{"compound": "ordered Hf0.5Ti0.5O2(001) slab", "space_group": "P21/c", "system": "5.2 Å film", "method": "PBE", "ionization energy [eV]": 6.70}
{"compound": "Bi3SbSe6", "system": "sheet", "method": "TPSS", "remark": "doubtful", "ionization energy [eV]": 5.76}
{"compound": "SiSSe", "space_group": "P3m1", "system": "sheet, 4 layers", "method": "HSE03", "remark": "doubtful", "ionization energy [eV]": 5.29}
{"compound": "baddeleyite-type TiO2", "space_group": "P21/c", "system": "(010) surface, 4.9 Å film", "observed": "TiO2 (anatase, I41/amd): ionisation energy = 7.3 eV (valence band maximum relative to vacuum)", "method": "PBE", "ionization energy [eV]": 6.66}
{"compound": "wurtzite AlN", "space_group": "P63mc", "system": "(10-10) surface, 16.2 Å film", "observed": "AlN (P63mc): ionisation energy = 9.5 eV (air-exposed epitaxial film, unchanged after sputter and anneal, synchrotron ARUPS)", "method": "PBEsol", "ionization energy [eV]": 5.72}
{"compound": "ordered Ga0.5Al0.5N(11-20) slab", "space_group": "P3m1", "system": "4.7 Å film", "method": "PBE", "ionization energy [eV]": 5.45}
{"compound": "stishovite (SiO2)", "space_group": "P42/mnm", "system": "(110) surface, 6.0 Å film", "observed": "SiO2 (amorphous): ionisation energy = 9.4 eV", "method": "PBE", "ionization energy [eV]": 8.12}
{"compound": "CdZnO2", "system": "(11-20) film, about 8 Å thick (on the ordered crystal's own axes), with Hg for the outermost Cd", "method": "HSE06@PBE", "ionization energy [eV]": 7.32}
{"compound": "hexagonal gallium monosulfide", "system": "2D sheet, 3 layers", "observed": "GaS (P63/mmc): ionisation energy = 6.5 eV (ultraviolet photoemission in ultrahigh vacuum)", "method": "PBE+D4", "ionization energy [eV]": 5.80}
{"compound": "cobalt diphosphide(010) slab", "space_group": "P21/c", "system": "11.1 Å film", "method": "r2SCAN", "ionization energy [eV]": 5.33}
{"compound": "ordered Hf0.5Zr0.5O2(010) slab", "space_group": "P21/m", "system": "7.2 Å film", "method": "PBE", "ionization energy [eV]": 5.92}
{"compound": "BiSbTe3", "space_group": "R3m", "system": "sheet, 3 layers", "method": "PBEsol+D3(BJ)", "remark": "doubtful", "ionization energy [eV]": 4.86}
{"compound": "In2AlN3(100) slab", "space_group": "Cmc21", "system": "5.1 Å film", "method": "PBEsol", "ionization energy [eV]": 4.88}
{"compound": "t-barium tin tetrafluoride", "system": "2D sheet, 2 layers", "method": "HSE06@PBE", "ionization energy [eV]": 6.30}
{"compound": "rutile chromium(IV) oxide(001) slab", "system": "5.8 Å film", "method": "PBEsol", "ionization energy [eV]": 6.16}
{"compound": "InGaN2", "space_group": "Pmn21", "system": "(100) surface, 10.2 Å film", "method": "HSE06@PBE", "ionization energy [eV]": 6.21}
{"compound": "HgTe", "system": "(110) film, about 12 Å thick, with S for the outermost Te", "method": "LDA", "ionization energy [eV]": 5.43}
{"compound": "In2O2ClBr", "space_group": "Pmm2", "system": "sheet, 1 layer", "method": "LDA", "remark": "doubtful", "ionization energy [eV]": 7.33}
{"compound": "copper tungsten sulfide", "system": "arsenic at the sulfur position in a sheet, 6.25% As", "method": "HSE03", "remark": "doubtful", "ionization energy [eV]": 6.06}
{"compound": "MnNiCl4", "system": "2D sheet", "method": "HSE06", "ionization energy [eV]": 7.48}
{"compound": "GeTiO3", "system": "sheet", "method": "PBEsol", "ionization energy [eV]": 5.71}
{"compound": "Ge2Si5C(100) slab", "space_group": "I-4", "system": "10.5 Å film", "method": "SCAN", "ionization energy [eV]": 5.03}
{"compound": "skippenite (Bi2Se2Te)", "space_group": "R-3m", "system": "sheet, 2 layers", "method": "r2SCAN+D3(BJ)", "ionization energy [eV]": 5.83}
{"compound": "ScInGaN3", "space_group": "P3m1", "system": "(11-20) surface, 9.5 Å film", "method": "LDA", "ionization energy [eV]": 4.81}
{"compound": "CdHgAsI", "space_group": "R3m", "system": "(11-20) surface, 9.2 Å film", "method": "PBEsol", "ionization energy [eV]": 5.29}
{"compound": "Na3I2Br(11-20) slab", "space_group": "P-6m2", "system": "8.6 Å film", "method": "LDA", "ionization energy [eV]": 6.38}
{"compound": "cesium monoxide(001) slab", "space_group": "Pnnm", "system": "6.3 Å film", "method": "HSEsol", "ionization energy [eV]": 2.18}
{"compound": "ordered Hf0.5Zr0.25Ti0.25S2", "space_group": "P2/m", "system": "2D sheet, 2 layers", "method": "HSE06", "ionization energy [eV]": 6.78}
{"compound": "ordered MnS0.5Te0.5(11-20) slab", "space_group": "R3m", "system": "4.2 Å film", "method": "PBEsol", "ionization energy [eV]": 4.57}
{"compound": "α-caesium bifluoride(100) slab", "system": "15.3 Å film", "method": "LDA", "ionization energy [eV]": 7.57}
{"compound": "SnPt2S2Te2Se2", "system": "2D sheet", "method": "HSE06", "ionization energy [eV]": 6.08}
{"compound": "R8 germanium(11-20) slab", "system": "7.5 Å film, hydrogen-capped", "method": "PBEsol", "ionization energy [eV]": 4.62}